β-plumbic oxide (P42/mnm) / WC / volume 15 Å³ per atom [measured: volume = 13.87 Å³/atom (diffraction)]
hexagonal close-packed elemental magnesium, +4.5% biaxial strain in the (10-10) plane, other dimensions held / GGA-PBE (remark: without LO-TO splitting) / top optical phonon 215 cm⁻¹ [measured: unstrained Mg (hcp, P63/mmc): highest zone-centre phonon = 7.23 THz, or 241 cm⁻¹ (290 K, Γ3+ mode, from force-constant fit to measured phonon data)]